{"compound": "monoclinic SnHfSiO₆", "space_group": "P2, No. 3", "method": "MACE-MPA-0 (machine-learned potential)", "lowest optical-branch frequency at the BZ center (negative for an imaginary mode) [cm^-1]": -61.73}
{"compound": "cubic titania", "space_group": "Fd-3m, No. 227", "system": "(001) in-plane biaxial strain of +3%, no out-of-plane cell relaxation", "method": "PET-OMAD-S+D3(BJ) (machine-learned potential)", "strain energy [meV/atom]": 24.74, "average in-plane stress (tensile positive) [GPa]": 5.215}
{"compound": "tetragonal Ni₂PtCuAl₂", "space_group": "P-4m2, No. 115", "system": "at 20 GPa", "method": "PET-OMat-S (machine-learned potential)", "V/N [A^3/atom]": 13.6}
{"compound": "BC8 germanium", "method": "GFN1-xTB (tight binding)", "V/N [A^3/atom]": 22.6, "measured": "Ge (Fd-3m): volume 22.64 Å³/atom (298 K, diffraction)"}
{"compound": "tetragonal TiWO₅", "space_group": "I4mm, No. 107", "method": "LDA+U", "remark": "doubtful", "me* [m₀]": 0.38}
{"compound": "trigonal C₅Si₇", "space_group": "P3m1, No. 156", "system": "at 3 GPa", "method": "GFN1-xTB (tight binding)", "density of states N(E) averaged over approximately EF ± 0.4 eV [states/eV per atom]": 0.158}
{"compound": "TaRuRhAl", "space_group": "P4mm", "system": "on the lattice of TaRuCoAl", "method": "r²SCAN", "calculated Eg [eV]": 0.00}
{"compound": "rhombohedral SrCaPt₃O₈", "space_group": "R3m, No. 160", "method": "SevenNet-0 (machine-learned potential)", "formation enthalpy [eV/atom]": -1.35}
{"compound": "orthorhombic Ga₂S₂Se", "space_group": "Imm2, No. 44", "method": "GGA-PBEsol", "remark": "without LO-TO splitting", "highest Γ-point phonon frequency [cm^-1]": 333}
{"compound": "delta3-molybdenum mononitride", "system": "biaxially strained by -1% in the (0001) plane", "method": "LDA", "density of states N(E) averaged over approximately EF ± 0.4 eV [states/eV per atom]": 0.410, "strain energy [meV/atom]": 4.517, "average in-plane stress (tensile positive) [GPa]": -6.891}
{"compound": "rhombohedral Ca₃BN₂Br₃", "space_group": "R32, No. 155", "method": "r²SCAN", "formation enthalpy [eV/atom]": -1.93}
{"compound": "monoclinic Pb₂SiGeO₈", "space_group": "Pm, No. 6", "method": "r²SCAN", "remark": "doubtful: the gap is so narrow that the bands may be inverted", "me* [m₀]": 0.34}
{"compound": "rhombohedral In₃GaO₆", "space_group": "R3, No. 146", "method": "SevenNet-0 (machine-learned potential)", "formation enthalpy [eV/atom]": -1.64}
{"compound": "copper tungsten sulfide", "system": "2D slab, biaxial in-plane strain ε = +2%", "method": "HSE", "calculated min. direct gap [eV]": 2.711}
{"compound": "hexagonal Zr₆FeTe₂", "space_group": "P-62m, No. 189", "method": "GGA-PBEsol", "lattice parameter along the a axis [angstrom]": 7.738, "unit-cell edge length c [angstrom]": 3.558, "ρ [g/cc]": 7.725, "mean distance to the closest neighbouring atom [angstrom]": 2.781, "minimum distance from Te to its nearest neighbors [angstrom]": 2.952, "longest Te–X distance (X = first-shell neighbor) [angstrom]": 3.011, "measured": "a = 7.757, c = 3.625 Å (powder XRD)"}
{"compound": "monoclinic Pd₂CoPtGe₄", "space_group": "Pm, No. 6", "method": "GGA-PBEsol", "average distance from the Co site to its 6 nearest neighbors [angstrom]": 2.428}